crystal & symmetry & case & measured & method & remark & result \\
\hline
chalcopyrite CuGaS$_{2}$ (111) & - & - & - & r2SCAN+rVV10 & may be polar & surface energy 0.90 J/m^2 \\
defect zinc-blende Si$_{3}$P$_{4}$ & - & - & - & HSE06 & - & phonon thermal conductivity in the direction of highest conductivity at 300 K from HSE06 Boltzmann transport calculations 38.56 W/m·K \\
Bi$_{2}$MgTiO$_{6}$ & R3 & - & - & r2SCAN & - & high-frequency dielectric constant ε$_{∞}$ (r2SCAN) 5.77 \\
LiPtGe & Pnma & - & - & r2SCAN & - & width of the hyperbolic energy window 0.00 eV; C* 6; L* 81; red–green coordinate a* -2; colour coordinate b* 6; minimum principal-axis plasma energy ħω_p,min 3.93 eV \\
BiAl2S4 & P4/nnc & - & - & HSE06+D3 & - & volume per atom 22.6 Å³/atom \\
K$_{2}$NaMoF$_{6}$ & Fm-3m & - & volume = 15.36 Å³/atom (diffraction) & r2SCAN+U & - & volume per atom 15.3 Å³/atom \\
In$_{4}$S & I4/m & wavelength: 193, thickness: 10 & - & r2SCAN+rVV10, from the optical spectrum & - & intraband plasma frequency 6.46 eV \\
Cd3TeS2 & Fdd2 & - & - & perturbation theory (r2SCAN) & - & high-frequency dielectric constant ε$_{∞}$ used in the AMSET calculation 6.3 \\
Ca2(O2)Cl2 & C2/m & - & - & r2SCAN & - & calculated density 2.54 g/cm^3; energy relative to competing phases 107 meV/atom; atomization energy per atom 4.43 eV/atom \\
RbSr2BiO5 & Immm & (100) surface & - & r2SCAN+rVV10 & - & surface energy 0.87 J/m^2 \\
Na$_{4}$CuO$_{3}$ & Cc & - & - & r2SCAN+U with independent particles and r2SCAN+U's gap, where absorption reaches 1 per μm & by direct transitions alone, 0.07 eV above the indirect gap & optical absorption edge taken at α = 1 μm⁻¹ 1.59 eV \\
orthopyroxene MgGeO$_{3}$ & - & - & - & LDA & - & magnetic moment per atom 0.00 Bohr magnetons per atom \\
NaBa2Nb5O15 & P4bm & - & - & TASK & - & excess of the minimum direct energy gap over E$_{g}$ (DFT, TASK functional) 0.03 eV \\
Sc5Nb2C7 & Cmmm & - & - & PBEsol & the magnetic order is undecided & magnetic moment per atom 0.10 Bohr magnetons per atom \\
Ca2ZrO4 & C2/m & - & - & a fit to the RPA's screening (on r2SCAN's bands) & - & inverse screening radius 1.35 Å⁻¹ \\
Ag$_{2}$AlBS$_{4}$ & I-4 & - & - & r2SCAN+rVV10 & - & magnetic moment per atom 0.00 Bohr magnetons per atom \\
ScHfPd$_{6}$ & P6$_{3}$/mmc & - & - & r2SCAN & - & magnetic moment per atom 0.00 Bohr magnetons per atom \\
CuAu-I ordered InGaAs$_{2}$ & - & - & - & hybrid HSE06, Reuss's bound at 300 K & - & HSE06-calculated bulk modulus in the Reuss approximation at T = 300 K 62.4 GPa \\
PtSbTe & P2$_{1}$3 & - & - & r2SCAN & - & calculated density 10.26 g/cm^3; energy relative to competing phases 51 meV/atom; atomization energy per atom 3.93 eV/atom; N(E$_{F}$) 0.43 per eV per atom \\
CuPtO$_{2}$ (111) & Pmna & - & - & r2SCAN & - & ionization energy 5.59 eV \\
Rb$_{2}$AgTaTe$_{4}$ & Fddd & - & - & r2SCAN+rVV10 & - & calculated density 5.32 g/cm^3; atomization energy per atom 3.63 eV/atom \\
TiSn2O6 & P42/mnm & - & - & Slack's formula on r2SCAN's elastic constants & - & κ$_{lat}$ at 300 K from Slack's equation 10.2 W/m·K \\
K$_{2}$ThS$_{3}$ & C2/m & temperature: 300, mass of: Th, mass: 91.2 & - & Boltzmann equation in r2SCAN, with Th's mass set to 91.2 & - & off-diagonal share of the phonon thermal conductivity at 300 K from r2SCAN Boltzmann transport with one atomic species assigned a different mass 9.00 %; Γ$_{4ph}$/Γ$_{total}$ of heat-carrying phonons at 300 K (r2SCAN, BTE, mass of one element changed) 15.0 %; phonon mean free path at 50% cumulative lattice thermal conductivity at 300 K (BTE, r2SCAN, one element's mass changed) 19.7 nm; BTE-calculated LTC along the a axis at 300 K using r2SCAN with one element assigned a different mass 2.73 W/m·K; κ$_{l}$,b (300 K, BTE, r2SCAN, mass substitution on one element) 2.22 W/m·K; κ$_{L}$ along c at 300 K (r2SCAN BTE, mass of one atomic species changed) 1.81 W/m·K \\
Rb$_{2}$TiV$_{2}$O$_{8}$ & P4bm & - & - & r2SCAN & - & theoretical band gap 3.65 eV \\
YSe2 & C2/m & - & - & HSE06 & - & theoretical band gap 1.75 eV \\
Mg2In2S5 & P-3m1 & - & - & DD-RSH-CAM with spin-orbit coupling & - & theoretical band gap 2.67 eV \\
Li$_{8}$TaO$_{6}$ & P-1 & - & - & r2SCAN & - & theoretical E$_{P}$ at the smallest direct gap 0.00 eV \\
B1 TaC & - & - & formation enthalpy = -144.7 kJ/mol (298 K) & PBEsol & - & E$_{form}$ -0.68 eV/atom \\
Cd$_{2}$GeTe$_{4}$ & I-4 & - & - & r2SCAN & - & theoretical E$_{P}$ at the smallest direct gap 4.01 eV \\
ZrGeTe$_{4}$ & Cmc2$_{1}$ & temperature: 600, bands: hse06, carriers: electrons, doping: 19 & - & AMSET without the carriers' screening of phonons (r2SCAN's bands fitted to HSE06's, with spin-orbit coupling) & - & electron mobility at 600 K (AMSET) 78 cm²/Vs; second-best-axis μ$_{n}$ at 600 K computed with AMSET 67 cm²/Vs; ratio of POP to total scattering rate for electrons in the pristine crystal at T = 600 K 91 %; intrinsic electron–polar-phonon scattering rate at 600 K 45.0 per ps; electron mobility at n = 10¹⁹ cm⁻³ and 600 K (AMSET) 61 cm²/Vs; electrical conductivity at an electron concentration of 10¹⁹ cm⁻³ and 600 K (AMSET) 98 S/cm \\
Nb8Tc & I4/mmm & (100) surface & - & r2SCAN & - & work function Φ 3.69 eV \\
LuCo3Be2 & P6/mmm & - & - & r2SCAN & - & volume per atom 12.1 Å³/atom \\